First-principles data

formula & symmetry & case & method & remark & result & measured \\
\hline
rock-salt ZnO & Fm-3m & -1% uniaxial strain parallel to [111] & rigid-ion Morse (force field) & - & average volume per atom 9.0 Å³ per atom & unstrained ZnO (P63mc): volume = 11.80 Å³/atom (diffraction) \\
Cs2PoI6 & I4/m & +3% biaxial strain parallel to (001) & DFT-PBEsol & - & ΔE vs. the undeformed cell 2.466 meV/atom; average of the two in-plane principal stresses (tension taken as positive) 0.304 GPa & - \\
Sn2Pb4SeTe5 & P3m1 & - & DFT (LDA) & doubtful: it includes the strain energy of another functional's geometry & E_f -0.35 eV/atom & - \\
K2AuBr4 & P4/mmm & - & DFT-r2SCAN & doubtful: a missing or small moment may come from starting with too little spin, or none & theoretical E_gap 0.00 eV & - \\
SnZn2GeP4 & I-4 & - & optB88-vdW & doubtful: it includes the strain energy of another functional's geometry & E_f -0.16 eV/atom & - \\
Sn2Ge2RuP4 & P1 & - & SG4 & - & E_f -0.19 eV/atom & - \\
Sn2Hf3S5Se5 & P3m1 & - & HSE06+D3(BJ) & - & average volume per atom 22.7 Å³ per atom & - \\
In4PAs3 & I-42m & - & DFT-r2SCAN & - & mass per unit volume 5.342 g cm⁻³; mean distance to the closest neighbouring atom 2.597 Å; cell parameter a 6.058 Å; c-axis lattice parameter 12.11 Å; average In-site bond length (4 nearest neighbors) 2.623 Å & - \\
WMo5H6 & P-62m & - & DFT-HSE06 & - & N(E) within ~0.4 eV of EF 0.340 states/eV per atom; modulus of rigidity (Hill average) 161.2 GPa; Young's modulus (Voigt–Reuss–Hill average) 409.6 GPa; largest normal-mode wavenumber at the simulation cell's Brillouin-zone center 1119 cm^-1; enthalpy of mixing ΔH_mix from the P63/mmc end members WH and MoH -1.498 meV/atom; isotropic Poisson ratio (VRH) 0.270 & - \\
Hg2AgBS4 & I-4 & - & PET-OMat-S (machine-learned potential) & - & wavenumber of the lowest-lying optical phonon at the Brillouin zone centre (negative if imaginary) 18.15 cm^-1 & - \\
PdTaGe & P-6m2 & - & DFT-HSE06 & doubtful & mean Fermi velocity ⟨vF⟩ 3.813 10⁵ m/s & - \\
PtAuMoTa & Pmmm & - & PET-OMat-S (machine-learned potential) & - & bulk modulus B 220 GPa & - \\
TiHfSi2O8 & C222 & - & DFT-PBEsol & - & average volume per atom 10.6 Å³ per atom & - \\
Cu3AuPd2 & P4/mmm & - & EAM (force field) & - & average volume per atom 13.9 Å³ per atom & - \\
RhIr7 & Fm-3m & - & PET-OMat-S (machine-learned potential) & - & bulk modulus B 323 GPa & - \\
Ga2CaS3Se & P1 & - & DFT-PBEsol & - & static εr 11.3 & - \\
Al4N3P & Cm & - & DFT-PBEsol & - & E_f -1.04 eV/atom & - \\
AlCaSi & I4_1md & - & DFT-r2SCAN & - & N(E) within ~0.2 eV of EF 0.336 states/eV per atom; direction-averaged Drude plasma frequency 3.965 eV; Drude plasma frequency for light polarized in the basal plane 4.158 eV; Drude ħω_p (c-axis component) 3.546 eV; bulk resistivity × MFP, directional mean 19.72 10⁻¹⁶ Ω m²; resistivity–mean free path product in the basal plane 18.43 10⁻¹⁶ Ω m² & - \\
NaAgLiSb & P63mc & -1% biaxial strain in the (0001) plane & DFT-PBEsol & without LO-TO splitting & highest optical phonon frequency at Γ 349 cm^-1 & - \\
CdZn3O4 & P-43m & - & WC & doubtful: the gap is so narrow that the bands may be inverted & mh* (harmonic average over directions) 0.173 mₑ & - \\
Ga2AgTa & P4/mmm & - & MACE-MPA-0 (machine-learned potential) & - & E_f -0.05 eV/atom & - \\
Sr2PtZn & R3m & - & DFT-PBEsol & - & Debye temperature ΘD from the average sound velocity 143.5 K & - \\
Ga4InP2Sb3 & R3m & - & DFT-r2SCAN & - & mass per unit volume 5.155 g cm⁻³; mean distance to the closest neighbouring atom 2.498 Å; cell parameter a 4.213 Å; c-axis lattice parameter 51.61 Å; average Sb-site bond length (4 nearest neighbors) 2.635 Å & - \\
AlInPt6 & P4/mmm & - & DFT (LDA) & - & N(E) within ~0.2 eV of EF 0.740 states/eV per atom & - \\